{"formula": "tetragonal Al3CuNi2", "sg": "P4/mmm", "xc": "PET-OMAD-S (machine-learned potential)", "remark": "without LO-TO splitting", "highest-frequency Γ mode without LO–TO splitting [cm^-1]": 348}
{"formula": "tetragonal ordered Sn0.5Si0.5As", "sg": "I-42d", "xc": "HSE06", "remark": "without LO-TO splitting", "highest-frequency Γ mode without LO–TO splitting [cm^-1]": 405}
{"formula": "K3WO3F3", "sg": "R3", "xc": "r2SCAN+D3(BJ)", "remark": "without LO-TO splitting", "highest-frequency Γ mode without LO–TO splitting [cm^-1]": 927}
{"formula": "rhombohedral FrSe2Y", "sg": "R-3m", "xc": "r²SCAN", "remark": "without LO-TO splitting", "highest-frequency Γ mode without LO–TO splitting [cm^-1]": 202}
{"formula": "ZrMo2SiC4", "sg": "P3m1", "xc": "HSE06", "remark": "without LO-TO splitting", "highest-frequency Γ mode without LO–TO splitting [cm^-1]": 775}
{"formula": "rhombohedral Br2CY2", "sg": "R-3m", "case": "shear strain of +2.4% between the [11-20] and [0001] directions", "xc": "PET-MAD-S 1.6+D3(BJ) (machine-learned potential)", "remark": "without LO-TO splitting", "highest-frequency Γ mode without LO–TO splitting [cm^-1]": 501}
{"formula": "rhombohedral Be3MgSeTe3", "sg": "R3m", "case": "uniaxially strained by -2.4% along [0001]", "xc": "PET-OMat-S (machine-learned potential)", "remark": "without LO-TO splitting", "highest-frequency Γ mode without LO–TO splitting [cm^-1]": 544}
{"formula": "trigonal Be4Cd2S3Se3", "sg": "P3m1", "xc": "r²SCAN", "remark": "without LO-TO splitting", "highest-frequency Γ mode without LO–TO splitting [cm^-1]": 640}
{"formula": "LiFeSn2O6", "sg": "R3", "xc": "Hartree-Fock", "remark": "not the ground state; without LO-TO splitting", "highest-frequency Γ mode without LO–TO splitting [cm^-1]": 768}
{"formula": "Ga4AsSb3", "sg": "Pmm2", "case": "on the lattice of In4AsSb3", "xc": "r²SCAN", "remark": "without LO-TO splitting", "highest-frequency Γ mode without LO–TO splitting [cm^-1]": 182}
{"formula": "4H-tin(IV) sulfide", "sg": "P6_3mc", "case": "shear strain of +1.8% between the [0001] and [1-100] directions", "measured": "unstrained SnS2 (P-3m1): highest zone-centre phonon = 339 cm⁻¹ (single crystal, room-temperature far-infrared reflectivity)", "xc": "HSE06+D3", "remark": "without LO-TO splitting", "highest-frequency Γ mode without LO–TO splitting [cm^-1]": 371}
{"formula": "trigonal Hg3S2Se", "sg": "P31m", "xc": "PBEsol", "remark": "without LO-TO splitting", "highest-frequency Γ mode without LO–TO splitting [cm^-1]": 270}